Computed values

Within r2SCAN, Zr5HfN6 (space group P-6m2) (+1% equibiaxial strain in (10-10)) is found to have a computed band gap of 0.00 eV.
Experiment gives unstrained BaBiO2Cl (Cmcm) a band gap of 3.71 eV (powder, UV-vis diffuse reflectance). Within LDA, BaBiO2Cl (space group Cmcm) (+2% biaxial strain in the (001) plane) is found to have a computed band gap of 3.26 eV.
Within AM05, Ta3RuO8 (space group R-3) (in the RuIr3O8 lattice) is found to have a computed band gap of 0.00 eV.
Within r2SCAN, IrPdGe (space group P4/nmm) is found to have a computed band gap of 0.00 eV.